Calculated properties

Mn3B4 in Immm; PET-OMat (a learned potential that was trained on PBE), at its own relaxed structure and not DFT's; energy of formation -0.40 eV per atom [lab value: formation enthalpy = -236.4 kJ/mol, or -0.35 eV/atom (orthorhombic, 298 K)]
Li2MoO4 in R-3; rev-vdW-DF2; energy of formation -2.29 eV per atom [lab value: formation enthalpy = -1520 kJ/mol, or -2.251 eV/atom (298.15 K, National Bureau of Standards evaluation of thermochemical measurements)]
sodium bromate (NaBrO3) in P213; SCAN; energy of formation -0.66 eV per atom [lab value: formation enthalpy = -334.09 kJ/mol, or -0.69252 eV/atom (298 K)]
antifluorite diberyllium boride in Fm-3m; r2SCAN+rVV10; energy of formation 0.05 eV per atom [lab value: formation enthalpy = -16.7 kcal/mol (298 K)]
erbium orthoferrite (ErFeO3) in Pnma; LDA; energy of formation -2.79 eV per atom [lab value: formation enthalpy = -1400 kJ/mol (298.15 K, solid-state electrochemical cells and DSC)]
SrIn2As2 in P63/mmc; HSE06; energy of formation -0.73 eV per atom
PrFe4P12 in Im-3; rVV10; energy of formation -0.53 eV per atom
Ce3Ga3Ge2O10S3 in P-62c; B3LYP; energy of formation -2.38 eV per atom